{"compound": "orthorhombic BaCu2S2", "method": "r²SCAN", "mean atomic volume [Å^3/atom]": 19.3, "experiment": "volume 19.51 Å³/atom (diffraction)"}
{"compound": "Ba2HfSnO6", "space_group": "Fm-3m", "method": "HSE06", "net magnetization [Bohr magnetons per atom]": 0.00}
{"compound": "CuC4N3", "space_group": "Ima2", "method": "HSE06", "calculated smallest valence-to-conduction band separation at the same k-point [eV]": 4.07}
{"compound": "LiSc(SO4)2", "space_group": "R3", "method": "r2SCAN+rVV10", "ΔE_f [eV atom⁻¹]": -2.16}
{"compound": "SrMgZn4P4", "space_group": "P-3m1", "method": "r²SCAN", "ΔE_f [eV atom⁻¹]": -0.65}
{"compound": "monoclinic NaTe2O6", "space_group": "P2", "method": "r²SCAN", "density [g cm⁻³]": 4.85, "E_hull (compound itself excluded from the hull) [meV atom⁻¹]": 43, "atomisation energy per atom [eV atom⁻¹]": 3.71}
{"compound": "C15 SrPt2", "method": "linear response in PBEsol", "λ_e-ph": 0.50}
{"compound": "InTeCl", "space_group": "Pnnm", "method": "r2SCAN+rVV10", "net magnetization [Bohr magnetons per atom]": 0.00}
{"compound": "tetragonal Na2PtH5", "space_group": "P4/mmm", "method": "r2SCAN with the coupling to phonons", "electronic heat capacity coefficient γ_el (r2SCAN functional) [mJ/(mol K²)]": 1.28}
{"compound": "hexagonal CsZnAs", "space_group": "P6_3/mmc", "method": "r2SCAN+rVV10", "calculated Kane parameter E_p for the transition across the lowest direct bandgap [eV]": 6.58}
{"compound": "cubic PdSb2", "space_group": "Fm-3m", "method": "GGA-PBEsol", "mean atomic volume [Å^3/atom]": 23.3, "experiment": "PdSb2 (Pa-3): volume 22.45 Å³/atom (diffraction)"}
{"compound": "tetragonal PdCu2Zn", "space_group": "P4/mmm", "method": "r²SCAN", "ΔE_f [eV atom⁻¹]": -0.27}